DFT results

[MVS] AgBC4P3N [R3m, No. 160]: theoretical band gap Eg = 3.70 eV
[HSE] MgLa2Al [Fm-3m], (110) surface, 10.8 Å film: theoretical band gap Eg = 0.00 eV
[DD-r2SCANH] B4TeSe3S4 [P1, No. 1]: theoretical band gap Eg = 3.19 eV
[HISS] Ge3O4, (010) film, about 12 Å thick, with Se for the outermost O: theoretical band gap Eg = 0.00 eV
[sX-LDA] Hf3S2SeTe3 [P31m, No. 157]: theoretical band gap Eg = 0.00 eV
[GGA-PBEsol] MnAu5Cu6 [Immm], (001) surface, 5.9 Å film: theoretical band gap Eg = 0.00 eV
[HSE] CaScTiPt2 [I-4m2, No. 119], (100)-oriented surface, 8.7 Å film: theoretical band gap Eg = 0.00 eV
[HSE06+D3(BJ)] NbF4 [I4/mmm, No. 139], two-dimensional (2D) nanosheet, 2 layers: theoretical band gap Eg = 0.00 eV
[HSE] Rh2Pt [Pnma, No. 62], (100)-oriented surface, 5.4 Å film: theoretical band gap Eg = 0.00 eV
[vdW-DF-C09] LaRuIrP2 [P4/nmm, No. 129]: theoretical band gap Eg = 0.00 eV
[HSE] Hf4ZrC5 [I4/mmm], (110) surface, 4.6 Å film: theoretical band gap Eg = 0.00 eV
[r²SCAN] SrNiCuSi [R3m], (11-20) surface, 4.0 Å film: theoretical band gap Eg = 0.00 eV
[r2SCAN+D3(BJ)-ATM] Nb5Mo3 [P4/mmm, No. 123]: theoretical band gap Eg = 0.00 eV
[r²SCAN] HfTaB4 [P6/mmm, No. 191], (11-20)-oriented surface, 7.8 Å film: theoretical band gap Eg = 0.00 eV
[HSE] SrSnS2 [P21/m, No. 11], (010)-oriented surface, 10.4 Å film: theoretical band gap Eg = 1.04 eV
[HSE] MoRu2Ni, (100)-cut slab, about 8 Å thick ({11-20} on the underlying hexagonal axes): theoretical band gap Eg = 0.00 eV
[GGA-PBEsol] ZrRu2SiGe [I4mm, No. 107]: theoretical band gap Eg = 0.00 eV
[GW (G0W0@r2SCAN)] ZnPSeS2 [C2/m, No. 12], two-dimensional (2D) nanosheet, 2 layers: theoretical band gap Eg = 3.57 eV
[LDA] NiSbS [P213], (001) surface, 8.8 Å film: theoretical band gap Eg = 0.00 eV; vs experiment: bulk NiSbS (P213): band gap = 0 eV (metallic, no gap)
[vdW-DF3-opt1] Hf3RhCu2, (110)-cut slab, about 9 Å thick ({110} on the underlying cubic axes), with Au for the outermost Cu: theoretical band gap Eg = 0.00 eV
[PBEsol+DMFT] NbCo2Al3 [P4/mmm]: theoretical band gap Eg = 0.00 eV
[HISS] LaPtGe2 [Cmcm, No. 63]: theoretical band gap Eg = 0.00 eV
[r²SCAN] LaMn2GeSi [I4mm]: theoretical band gap Eg = 0.00 eV
[HSE] InGaS2 [I4/mcm, No. 140]: theoretical band gap Eg = 0.00 eV